DFT results

r2SCAN+rVV10 predicts that Cd3Te2S (P3m1) has a mass density of 5.54 g/cm^3, a signed distance to the hull of all other phases (positive above) of 45 meV/atom and a cohesion energy of 2.57 eV per atom.

an optimally tuned hybrid with spin-orbit coupling gives SrCuSF (P4/nmm) a calculated band gap of 3.37 eV. Experimentally, SrCuSF (P4/nmm) has a band gap of 3.1 eV.

r2SCANh predicts that Ga15Mo8AsO48 (Fmm2) (remark: the magnetic order is undecided) has a maximum local magnetic moment of 0.51 Bohr magnetons and a net magnetization of 0.00 T.

r²SCAN predicts that U3Ni3Sn4 (I-43d) has a total magnetic moment per atom of 0.00 μ_B/atom.

an optimally tuned hybrid (PBE-based) gives layered monoclinic germanium disulfide a tuned amount of Fock exchange in the short range of 32.3 % and a Wannier spread Ω of the orbital used for tuning of 1.91 Å².

r²SCAN gives HfTa2B4(1 1 2) surface (Immm) a work function of 4.26 eV.

PBE0 gives NiAl7W12O48 (P1) (remark: the magnetic order is undecided) a total magnetic moment per atom of 0.04 μ_B/atom.

a learned potential (on structures that it relaxed and DFT didn't) predicts that CaFe2O4-type BaLa2O4 (ion: Cu, by: interstitial, directions: 1) has a ML-potential diffusion barrier for interstitial copper along the most favourable path of 1.165 eV.

HSE06+D3 predicts that Ga2TeS2 (I41md) has a total magnetic moment per atom of 0.00 μ_B/atom.

HSE predicts that Cu2ZnGeTe3Se (Cm) has a hole Fermi surface complexity factor (HSE06) of 1.0, a HSE06 hole effective mass along the lightest direction of 0.20 m₀, a HSE06 hole effective mass along the heaviest direction of 1.03 m₀, a smallest HSE06 direct gap between the top two valence bands near the band edge of 0.06 eV, an assured HSE06 complexity factor for holes of 1.0 and an assured hole density-of-states effective mass (HSE06) of 0.36 m₀.

r2SCAN+U ΔSCF, scaled to measurement gives hexagonal gadolinium chloride a predicted lowest Ce³⁺ 4f → 5d excitation energy of 4.08 eV.

r2SCAN+rVV10 gives defect chalcopyrite mercury gallium telluride (I-4) a calculated band gap of 1.15 eV.

r²SCAN predicts that PdCdSb (F-43m) has a calculated band gap of 0.00 eV.

r²SCAN predicts that ZrTi4N2 (R-3m) has an enthalpy of formation of -1.16 eV per atom.

RPA, on RPBE's structures gives Sc2Ir6B(1 1 1) surface (Fm-3m) (sites: 2) a RPA adsorption energy of CO of -2.02 eV.

r²SCAN predicts that orthorhombic perovskite neodymium indate(1 2 1) surface (remark: 4f levels left out) has an E_vac − E_VBM of 6.19 eV.